Simulation summary

Task: estimate the DFT (r2SCAN) result for LaNi2Sn2 [I4/mmm].
Answer: V/N 21 Å³ per atom

Q: What does DFT (PBE) give for alpha-KHF2 [I4/mcm] (-0.75% uniaxial strain along [100])?
A: The V/N is 14 Å³ per atom.
In experiments on unstrained KHF2 (I4/mcm), the volume is 13.68 Å³/atom (diffraction).

Q: What does DFT (LDA) give for BiAsSe2Te [R3m]?
A: The V/N is 26 Å³ per atom.

Q: What does DFT (PBEsol) give for silicon disulfide (SiS2) [C2]?
A: The V/N is 26 Å³ per atom.
Measurements on SiS2 (I-42d) find a volume of 21.34 Å³/atom (diffraction).

Q: What does rigid-ion Morse (force field) give for BST50 (BaSrTi2O6) [P4mm] (+1.6% biaxial strain in the (001) plane) (remark: doubtful)?
A: The V/N is 13 Å³ per atom.

Q: What does rigid-ion Morse (force field) give for Sr2CaO3 [P-3m1] (+2.4% biaxial strain in the (0001) plane)?
A: The V/N is 16 Å³ per atom.

Q: What does DFT (PBE) give for NbZrGeO6 [P3m1]?
A: The V/N is 11 Å³ per atom.

Q: What does DFT (PBEsol) give for ZnGeO2 [Cmc21]?
A: The V/N is 12 Å³ per atom.